Simulation summary

With rVV10, we obtain for Kr (krypton) [Pm-3n, #223] (at p = 3 GPa) an average volume per atom of 34.2 Å3/atom.

With SevenNet-l3i5 (machine-learned potential), we obtain for Hf2TiSiC4 [P3m1, #156] (at p = 2 GPa) an average volume per atom of 13.6 Å3/atom.

Calculations on Rh3Ir [Pm-3m, #221] with r2SCAN meta-GGA yield an average volume per atom of 13.8 Å3/atom.

With MACE-MPA-0 (machine-learned potential), we obtain for ZrS2 (zirconium(IV) sulfide) [Pca21, #29] an average volume per atom of 20.2 Å3/atom.

With HSE06 hybrid DFT, we obtain for Sc4C3 [I-43d, #220] an average volume per atom of 13.3 Å3/atom.

Calculations on NiAgIn4 [P4/mmm] (at 3 GPa) with r2SCAN meta-GGA yield an average volume per atom of 20.8 Å3/atom.

With HSE06 hybrid DFT, we obtain for KTaO3 (potassium tantalum oxide) [Pm-3m, #221] an average volume per atom of 12.7 Å3/atom. When KTaO3 (Pm-3m) is measured, the volume is 12.69 Å³/atom (298 K, diffraction).

With MACE-MPA-0+D3(BJ) (machine-learned potential), we obtain for CaAgAsO4 [Cmcm] an average volume per atom of 14.1 Å3/atom.

Calculations on MgAu2Zn [P4/mmm] with r2SCAN+SOC yield an average volume per atom of 16.3 Å3/atom.

With MACE-MPA-0 (machine-learned potential), we obtain for NiGa [Cmcm, #63] an average volume per atom of 12.8 Å3/atom. Experimentally, NiGa (Pm-3m) has a volume of 12.02 Å³/atom (diffraction).

With DFT (PBEsol), we obtain for Ti2HgI3Br [Cm] an average volume per atom of 30.8 Å3/atom.

Calculations on Y6Pb3O2 [I4/mmm, #139] with DFT-LDA yield an average volume per atom of 23.3 Å3/atom.

With GAM, we obtain for Sc2InAl3N6 [P-3m1, #164] (-0.8% (0001) biaxial strain) an average volume per atom of 10.2 Å3/atom.

With PET-OMAD-S (machine-learned potential), we obtain for Pd2AuZn3 [P4/mmm, #123] (+0.5% (001) biaxial strain) an average volume per atom of 14.2 Å3/atom.

With HSE06 hybrid DFT, we obtain for BaSrCu2Zn2 [P-3m1, #164] an average volume per atom of 26.0 Å3/atom.

With DFT (PBEsol), we obtain for YBiO4 [C2/c, #15] an average volume per atom of 13.0 Å3/atom.